Task: estimate the HSE06+D3 result for 1T-SnSe2 (remark: without LO-TO splitting).
Answer: highest Γ-point phonon frequency 258 cm^-1

Q: What does SevenNet-0 (machine-learned potential) give for BeHgGeTe4 (space group I-4, no. 82) (remark: without LO-TO splitting)?
A: The highest Γ-point phonon frequency is 410 cm^-1.

Q: What does PET-OMAD-S (machine-learned potential) give for Y2SnS (space group R-3m, no. 166) (with the lattice vectors of Y2GeS) (remark: without LO-TO splitting)?
A: The highest Γ-point phonon frequency is 298 cm^-1.

Task: estimate the GFN1-xTB (tight binding) result for Ga4P2AsSb (space group P3m1, no. 156) (remark: without LO-TO splitting).
Answer: highest Γ-point phonon frequency 321 cm^-1

Q: What does r²SCAN give for cubic Cu3N (+1.5% axial strain in the [111] direction) (remark: without LO-TO splitting)?
A: The highest Γ-point phonon frequency is 671 cm^-1.
Experiment gives Cu3N (cubic anti-ReO3, Pm-3m) a highest zone-centre phonon of 629.1 cm⁻¹ (film, FTIR reflectivity and transmissivity).

Task: estimate the r2SCAN+D3(BJ) result for CdF2 (space group P3m1, no. 156) (remark: without LO-TO splitting).
Answer: highest Γ-point phonon frequency 333 cm^-1
Experimentally, CdF2 (Fm-3m) has a highest zone-centre phonon of 315 cm⁻¹ (300 K, Raman scattering).

Task: estimate the r²SCAN result for LiBiF6 (space group P312) (remark: without LO-TO splitting).
Answer: highest Γ-point phonon frequency 556 cm^-1

Task: estimate the HSE06 result for Au2AgGa (space group I4/mmm, no. 139) (remark: without LO-TO splitting).
Answer: highest Γ-point phonon frequency 153 cm^-1

Q: What does HSE06 give for Ba2HfSe4 (space group I4/mmm) (remark: without LO-TO splitting)?
A: The highest Γ-point phonon frequency is 232 cm^-1.

Task: estimate the r²SCAN result for CsZnTlF4 (space group I4mm, no. 107) (+3% strain along [001], no Poisson relaxation) (remark: without LO-TO splitting).
Answer: highest Γ-point phonon frequency 395 cm^-1

Task: estimate the PBEsol result for VPd5 (space group Cmmm) (remark: without LO-TO splitting).
Answer: highest Γ-point phonon frequency 230 cm^-1

Task: estimate the HSE06+D3 result for SiBr2Cl (space group C2/m, no. 12) (under 1 GPa pressure) (remark: without LO-TO splitting).
Answer: highest Γ-point phonon frequency 601 cm^-1